| compound | space group | system | experiment | theory | remark | result |
|---|---|---|---|---|---|---|
| Ca2CdPt4Ge3 | P-4m2 | - | - | MACE-MPA-0 (machine-learned potential) | - | volume per atom 20 Å3/atom |
| Ca2PdAu3In2 | No. 156 | under 1 GPa | - | DFT (LDA) | - | volume per atom 20 Å3/atom |
| orthorhombic LaTiO3 | Pnma | +0.8% uniaxial strain along [001] | - | DFT (r2SCAN) | - | longest O–neighbour distance in the first coordination sphere 2.022 angstrom; average lateral strain -0.315 % |
| antimony(III) bromide | No. 162 | - | SbBr3 (P212121): volume = 34.39 Å³/atom (diffraction) | DFT (LDA) | - | volume per atom 32 Å3/atom |
| Ca2Ni3CuSiGe | No. 156 | - | - | MACE-MPA-0 (machine-learned potential) | - | c44 22.22 GPa; VRH Poisson's ratio 0.277; polycrystalline longitudinal sound velocity 5.076 km/s; transverse acoustic velocity vT in polycrystalline form 2.819 km/s; elastic Debye temperature θD 358.0 K |
| RaAgSF | P4/nmm | +1.5% uniaxial strain along [001] | - | DFT-PBEsol | - | average electron effective mass 0.26 m₀ |
| In2Zr2Se3S3 | No. 6 | - | - | rev-vdW-DF2 | doubtful: it includes the strain energy of another functional's geometry | ΔHf -1.0 eV atom⁻¹ |
| Mg2Cd4Se5S | P1 | - | - | hybrid DFT (HSE06) | - | average electron effective mass 0.16 m₀ |
| HfTi2Cu | P4/mmm | - | - | DFT-PBEsol | - | ΔHf 0.0 eV atom⁻¹ |
| Fe2TeS6 | No. 136 | - | - | DFT (r2SCAN) | - | calculated density 4.063 g cm⁻³; mean nearest-neighbour distance 2.278 angstrom; a 5.698 angstrom; lattice parameter c 10.87 angstrom; average distance from the S site to its 3 nearest neighbors 2.414 angstrom |
| CrP2 | P-6m2 | - | - | SevenNet-l3i5 (machine-learned potential) | - | c44 67.43 GPa; VRH Poisson's ratio 0.394; polycrystalline longitudinal sound velocity 6.961 km/s; transverse acoustic velocity vT in polycrystalline form 2.914 km/s; elastic Debye temperature θD 408.9 K |
| BaSrTl4Se4 | No. 10 | using the BaSrTl4S4 cell parameters | - | r2SCAN+rVV10 | - | hole effective mass mh* harmonically averaged over directions 0.287 m₀ |
| Hf3TiC2S2 | No. 164 | P-3m1 ordering, 5% unlike pairs | - | AM05 | - | calculated VBM–CBM gap 0.0 eV |
| ZrTiV3Fe | No. 160 | - | - | DFT-PBEsol | - | ΔHf -0.2 eV atom⁻¹ |
| diantimony trisulfide | No. 11 | - | Sb2S3 (Pnma): smallest direct gap = 1.72 eV (single crystal, optical absorption) | r2SCANh | - | calculated direct band gap 1.609 eV; median photon energy of the optical transitions 3.555 eV |
| Nb4O5 | No. 137 | +2.4% (100) biaxial strain | - | DFT-PBEsol | - | density of states within about 0.4 eV of the Fermi energy 0.360 states/eV per atom; average in-plane stress (tensile positive) 9.064 GPa |